With r2SCAN, we obtain for cubic germanium telluride an average volume per atom of 26.6 Å^3/atom. Experiment gives it a volume of 26.81 Å³/atom (diffraction). With PET-OMat-S (machine-learned potential), we obtain for trigonal TaSi2C3 [#156] ((0001)-plane biaxial strain: -0.5%) an average volume per atom of 11.7 Å^3/atom. Calculations on orthorhombic TaNbO4 [#65] (at 4 GPa) with LAK yield a mean density of states in a window of roughly ±0.2 eV centred on EF of 0.439 states/eV per atom. With PBE, we obtain for cubic YFeNi4Se8 [#216] (at 4.5 GPa) (remark: doubtful) a spin polarisation in the vicinity of the Fermi level of 25.45 %. With RPBE, we obtain for hexagonal RhCo4Ag [#174] an average volume per atom of 13.2 Å^3/atom. Calculations on B1 lithium hydride (uniaxially strained by +3% along [110], zero transverse strain) with PBE+D3(BJ) (remark: without LO-TO splitting) yield a highest-frequency Γ mode without LO–TO splitting of 708 cm-1. In experiments on unstrained LiH (Fm-3m), the highest zone-centre phonon is 592.4 cm⁻¹. With PBE+D4, we obtain for AsBNP [P3m1] a mean density of states in a window of roughly ±0.2 eV centred on EF of 0.269 states/eV per atom and a mean carrier speed at the Fermi energy of 4.327 10⁵ m/s. Calculations on trigonal Cd4Hg2SeS5 [#156] ((11-20)-plane biaxial strain: +4.5%) with PBEsol yield a unit-cell edge length a of 4.260 angstrom, a c of 21.29 angstrom, a mass per unit volume of 5.668 g/cm3, a nearest-neighbor distance averaged over all atoms of 2.575 angstrom, a shortest center-to-vertex distance in the Hg coordination polyhedron of 2.585 angstrom and a longest Hg–neighbour distance in the first coordination sphere of 2.601 angstrom.